First-principles data

When Y6Zn2AlIn3 [I4mm] is calculated with r2SCAN meta-GGA, the formation energy per atom is -0.53 eV/atom.
We ran r2SCAN meta-GGA on AuCuHgSiS4 [I-4] and found that its mass per unit volume is 6.252 g cm⁻³, its average nearest-neighbor distance is 2.267 Å, its cell length a is 5.580 Å, its unit-cell edge length c is 10.53 Å and its average of the 4 shortest interatomic distances from the Au site is 2.503 Å.
When Ga3AlAs2Sb2 [Cmm2] is calculated with DFT (PBEsol), the formation energy per atom is -0.20 eV/atom.
We ran DFT (PBEsol) on EuGe2-type BaSi2 and found that its D(E) averaged from about 0.2 eV below to about 0.2 eV above E_F is 0.366 states/eV per atom, its mean magnitude of the group velocity on the Fermi surface is 5.920 10⁵ m/s, its ħω_p (directional average) is 4.047 eV, its Drude ħω_p (ab-plane component) is 4.335 eV, its c-axis Drude plasma frequency is 3.401 eV and its product of resistivity and electron mean free path, averaged over directions is 20.99 10⁻¹⁶ Ω m².
When InGaAsSb [Pmn21] is calculated with AM05 (remark: doubtful: it includes the strain energy of another functional's geometry), the formation energy per atom is -0.17 eV/atom.
We ran PET-OMAD-S (machine-learned potential) on InGa2B2Sb5 [R3m] (remark: without LO-TO splitting) and found that its top zone-centre optical mode is 536 1/cm.
When AsAt3 [R-3] is calculated with DFT-LDA, the lowest Γ-point phonon frequency excluding acoustic modes (imaginary reported as negative) is 33.12 1/cm.
We ran HSE06 hybrid DFT on ZnCdCu4O6 [Pmm2] and found that its formation energy per atom is -0.65 eV/atom.
When Ba4Ga3Si5 [P3m1] is calculated with DFT (PBEsol), the bulk modulus is 54 GPa.
When TiNbCN [P21/m] is calculated with r2SCAN meta-GGA, the atomic volume is 10.4 Å^3/atom.
When Li2SrSnTe2Se2 [Fmm2] is calculated with DFT (PBEsol), the atomic volume is 27.2 Å^3/atom.
When NaLaBi2O6 [R3] is calculated with SevenNet-0 (machine-learned potential), the formation energy per atom is -1.75 eV/atom.
When BeCdSe2 [Pna21] is calculated with r2SCAN meta-GGA, the atomic volume is 22.2 Å^3/atom.
When V5MoN6 [P-62m] is calculated with optB88-vdW, the calculated E_gap is 0.00 eV.
We ran MACE-MPA-0 (machine-learned potential) on SnPbGe3Si3 [Pm] and found that its atomic volume is 25.2 Å^3/atom.
When LaMoN3 [Pmc21] (-0.8% uniaxial strain along [010]) is calculated with DD-RSH-CAM+SOC, the calculated E_gap is 1.42 eV.
We ran DFT-LDA on Mo2Ru2CoIrSi6 [Fmm2] and found that its D(E) averaged from about 0.4 eV below to about 0.4 eV above E_F is 0.453 states/eV per atom.
When MgHfO3 [R-3] is calculated with r2SCAN meta-GGA, the cell length a is 5.303 Å, the unit-cell edge length c is 14.12 Å, the mass per unit volume is 7.266 g cm⁻³ and the average nearest-neighbor distance is 2.033 Å.
We ran HSEsol on AlBN2 [P3m1] and found that its calculated E_gap is 5.46 eV.
When Sc3CoIn2 [P4/mmm] is calculated with HSE06 hybrid DFT, the lowest Γ-point phonon frequency excluding acoustic modes (imaginary reported as negative) is 79.70 1/cm.
When Mg3ZnO4 [Pm-3m] (uniaxially strained by -4.5% along [111]) is calculated with HSE06 hybrid DFT, the calculated direct band gap is 5.256 eV.
We ran DFT (PBEsol) on BaSrMgWO6 [F-43m] (pressure: 7.5 GPa) and found that its lowest Γ-point phonon frequency excluding acoustic modes (imaginary reported as negative) is -71.46 1/cm.
When SnGeBi2Se5 [R3m] is calculated with rVV10, the Voigt–Reuss–Hill shear modulus is 12.05 GPa, the E_Hill is 32.34 GPa, the elastic tensor component C11 is 64.22 GPa, the elastic tensor component C12 is 28.32 GPa, the elastic tensor component C13 is 22.50 GPa and the elastic tensor component C33 is 40.92 GPa.
When chalcopyrite-type ZnGeP2 is calculated with GW (G0W0@r2SCAN), the calculated E_gap is 1.96 eV. When it is measured, the band gap is 2.0 eV (single crystal, absorption edge and electroreflectance).
We ran M06-2X on Cd3SSe2 [P3m1] and found that its calculated direct band gap is 3.997 eV.
We ran GFN1-xTB (tight binding) on Al5P4As [I-4m2] (remark: without LO-TO splitting) and found that its top zone-centre optical mode is 424 1/cm.
We ran HSE06 hybrid DFT on Mn2CoNi9 [P-3m1] and found that its D(E) averaged from about 0.4 eV below to about 0.4 eV above E_F is 0.267 states/eV per atom, its spin polarization near the Fermi level is -19.30 % and its maximum site-projected spin moment is 3.945 μ_B.
We ran HSE06 hybrid DFT on Li4Zn4AsP3 [Cm] and found that its formation energy per atom is -0.59 eV/atom.
When Sc3Cu3SiGe2 [P-62m] is calculated with PET-OMat-S (machine-learned potential) (remark: without LO-TO splitting), the top zone-centre optical mode is 295 1/cm.
When LiInS2 [P-4m2] is calculated with DFT (PBEsol), the lowest Γ-point phonon frequency excluding acoustic modes (imaginary reported as negative) is 92.14 1/cm.
When ScZrIr2 [Fm-3m] is calculated with DFT (PBEsol), the D(E) averaged from about 0.2 eV below to about 0.2 eV above E_F is 0.778 states/eV per atom, the mean magnitude of the group velocity on the Fermi surface is 4.845 10⁵ m/s, the ħω_p (directional average) is 5.974 eV and the product of resistivity and electron mean free path, averaged over directions is 7.906 10⁻¹⁶ Ω m².
We ran SCAN on LiCa4Al3N6 [Im-3m] and found that its calculated direct band gap is 0.540 eV.